{"formula": "Li2SrSnS4", "sg": "I-42m, #121", "xc": "r2SCAN meta-GGA", "mean atomic volume [Å^3/atom]": 22, "measured": "volume = 21.94 Å³/atom (296 K, diffraction)"}
{"formula": "double perovskite Sr2CrNbO6", "xc": "r2SCAN+U", "mean atomic volume [Å^3/atom]": 12}
{"formula": "Y2Te4O11", "sg": "C2/c, #15", "xc": "r2SCAN meta-GGA", "mean atomic volume [Å^3/atom]": 15}
{"formula": "Sr4SnO6", "sg": "R-3c, #167", "xc": "r2SCAN meta-GGA", "mean atomic volume [Å^3/atom]": 15}
{"formula": "Ag3TaSe2S2", "sg": "Cmm2, #35", "xc": "r2SCAN+rVV10", "mean atomic volume [Å^3/atom]": 28}
{"formula": "Bi3SeI7", "sg": "P3m1", "xc": "r2SCAN+rVV10", "mean atomic volume [Å^3/atom]": 40}
{"formula": "ZnPd3O6", "sg": "Cmmm, #65", "xc": "r2SCAN meta-GGA", "mean atomic volume [Å^3/atom]": 11}
{"formula": "L10 iron palladium", "xc": "r2SCAN meta-GGA", "mean atomic volume [Å^3/atom]": 14}
{"formula": "InTeS", "sg": "P21/c, #14", "xc": "r2SCAN+rVV10", "mean atomic volume [Å^3/atom]": 28}
{"formula": "ZnNi3O7", "sg": "R-3, #148", "xc": "r2SCAN+U", "mean atomic volume [Å^3/atom]": 10}
{"formula": "Rb3KRe2O9", "sg": "P63/mmc, #194", "xc": "r2SCAN meta-GGA", "mean atomic volume [Å^3/atom]": 18}
{"formula": "barytocalcite Ba0.5Ca0.5CO3", "xc": "r2SCAN meta-GGA", "mean atomic volume [Å^3/atom]": 13, "measured": "volume = 13.32 Å³/atom (diffraction)"}
{"formula": "gamma-palladium dichloride", "xc": "r2SCAN+rVV10", "mean atomic volume [Å^3/atom]": 22, "measured": "PdCl2 (Pnnm): volume = 23.33 Å³/atom (diffraction)"}
{"formula": "SrYAgTe2Se", "sg": "Cmcm, #63", "xc": "r2SCAN+rVV10", "mean atomic volume [Å^3/atom]": 29}
{"formula": "FeScF6", "sg": "R-3", "xc": "r2SCAN+U", "mean atomic volume [Å^3/atom]": 14}
{"formula": "Mg2GaPN4", "sg": "Pmn21, #31", "xc": "r2SCAN meta-GGA", "mean atomic volume [Å^3/atom]": 11}